Simulation summary

Crystal, Space group, Case, Functional, Result, experiment
Li4WO5, No. 2, -, PBE, density 5.28 g/cm^3; energy above the convex hull of competing phases -71 meV atom⁻¹; E_coh 5.26 eV/atom, -
Ta4W3BH, No. 38, -, r2SCAN, cell volume per atom 14 Å³ per atom, -
BBr3 (boron tribromide), No. 176, -, HSE06, theoretical smallest direct gap 5.25 eV, -
BaNi2V2O8 (barium nickel vanadate), No. 148, -, PBE, ΔEf -2.1 eV/atom, -
HgTl2Te, I4/mcm, no spin, r2SCAN, ΔEf -0.2 eV/atom, -
Cs2VF4, No. 139, -, PBEsol, cell volume per atom 19 Å³ per atom, -
RbScBr3, P63/mmc, -, r²SCAN+rVV10, ΔEf -1.9 eV/atom, -
CaIrAs, No. 63, -, r2SCAN, cell volume per atom 19 Å³ per atom, -
glaserite-type thallium molybdate, No. 164, -, r2SCAN, cell volume per atom 20 Å³ per atom, "volume = 19.68 Å³/atom (350 K, diffraction)"
Pd5Cl14, C2, -, r²SCAN+rVV10, net magnetic moment μ 0.0 μB/atom, -
MgCo2O4, Fd-3m, -, "a Pourbaix diagram (r²SCAN+U, with tabulated energies of ions and oxides)", "peak proportion of atoms other than oxygen and hydrogen passing into solution or the gas phase in the 0.6 to 1.5 V window at pH 14 67 %; volume of oxygen-bearing solid products relative to the original volume at the maximum Pourbaix decomposition energy (pH 14, 0.6 to 1.5 V) 0.6; largest thermodynamic driving force for aqueous decomposition at pH 14 over the 0.6 to 1.5 V potential window 0.04 eV/atom", -
YSiTe3, R-3, start: HSE06, G0W0@HSE06, "min. Eg^dir (G0W0, HSE06 start) 2.32 eV; minimum direct gap minus fundamental gap (G0W0 on HSE06) 0.21 eV", -
MnCrO4, I41/a, -, r²SCAN+U, density 5.05 g/cm^3; energy above the convex hull of competing phases 14 meV atom⁻¹, -
KNbSe2, No. 194, -, HSE06+D3, theoretical energy band gap 1.3 eV, -
CsInAl2O4, No. 5, -, "a learned potential, which relaxed it where DFT didn't", MLIP equilibrium volume V0 16.17 Å³ per atom; formation energy ΔEf predicted by a machine-learned interatomic potential (MLIP) for its own relaxed structure -2.657 eV/atom; MLIP hull distance at the MLIP-optimized geometry 91 meV atom⁻¹, -
NiCr3O6, No. 146, -, r²SCAN+rVV10, density 5.48 g/cm^3; E_coh 5.47 eV/atom, -
Y2Mg7S10, No. 2, -, HSE06, net magnetic moment μ 0.0 μB/atom, -
NaCo3F8, No. 2, -, r²SCAN+U, site magnetic moment (max.) 3.11 μ_B; spontaneous magnetization 0.32 T; E(lowest non-FM order) − E(FM) -30.7 meV per magnetic atom, -
CrTaO4 (chromium tantalate), No. 109, -, PBE+U, cell volume per atom 11 Å³ per atom, -
AgBa2AsO6, No. 87, -, r2SCAN, cell volume per atom 14 Å³ per atom, -
LaMnAsSe, No. 59, -, HSE06, theoretical energy band gap 0.7 eV, -
FeCl2 (ferrous chloride), No. 58, -, r²SCAN+U, maximum altermagnetic spin splitting 0.37 eV; average AM spin splitting 0.060 eV; E(lowest non-altermagnetic order) − E(lowest altermagnetic order) 12.7 meV per magnetic atom, -
Mn3FeIr6, Pmma, -, r2SCAN, ΔEf -0.3 eV/atom, -
SrSnN2, No. 166, -, PBE0, theoretical energy band gap 3.0 eV, -